Simulation summary

cubic Nb$_{3}$Sn in Pm$\bar{3}$m / DFT (PBE) / formation energy -0.05 eV/atom [expt.: NbSn0.3333 (alloy, Pm-3n): formation enthalpy -21.59 kJ/mol (298 K, Knudsen effusion mass spectrometry at high temperature)]
rhombohedral Pb$_{2}$SSe in R$\bar{3}$m / PET-OMat-S (machine-learned potential) / formation energy -0.56 eV/atom
rhombohedral Ga$_{2}$Al$_{3}$P$_{4}$As in R3m / PET-OMat-S (machine-learned potential) / formation energy -0.52 eV/atom
LiInO2 in R-3m / MACE-MPA-0 (machine-learned potential) / formation energy -1.84 eV/atom
tetragonal LiCoPO$_{4}$ in I$\bar{4}$ / DFT (PBEsol) / formation energy -1.92 eV/atom
monoclinic Al$_{4}$P$_{2}$AsSb in Pm / DFT (PBEsol) / formation energy -0.36 eV/atom
ZnSiO3 in Cm / DFT (r2SCAN) (remark: doubtful: it includes the strain energy of another functional's geometry) / formation energy -2.19 eV/atom [expt.: ZnSiO3 (phase not stated): formation enthalpy -294.6 kcal/mol, or -2.555 eV/atom (298 K)]
orthorhombic ScZrCo$_{2}$In in Cmmm / DFT (PBEsol) (remark: doubtful: it includes the strain energy of another functional's geometry) / formation energy -0.32 eV/atom
Ca2Cu3O5 in Immm / MACE-MPA-0 (machine-learned potential) / formation energy -1.62 eV/atom
tetragonal SrCa$_{5}$Nb$_{2}$O$_{8}$ in I4/mmm / SevenNet-l3i5 (machine-learned potential) / formation energy -2.30 eV/atom
trigonal BaSb$_{2}$O$_{6}$ in P$\bar{3}$1m / DFT (r2SCAN) / formation energy -2.07 eV/atom
Cs2AgInCl6 double perovskite in Fm-3m / DFT (PBEsol) / formation energy -1.44 eV/atom